| Compound | Space group | System | Theory | Remark | V/N [Å^3/atom] | experiment |
|---|---|---|---|---|---|---|
| NiCu₃Ag₂ | P3̄m1, trigonal | +1% [0001] uniaxial strain | optB88-vdW | - | 13.9 | - |
| ilmenite-type ZnSnO3 | R-3 | - | MACE-MPA-0 (machine-learned potential) | - | 11.9 | - |
| BaN₂ | I4/mmm, tetragonal | - | rVV10 | - | 18.6 | BaN2 (C2/c): volume = 18.39 Å³/atom (295 K, diffraction) |
| wolframite-type NiMoO4 | P2/c | +2% biaxial strain in the (010) plane | DFT-PBEsol | not the ground state | 10.4 | - |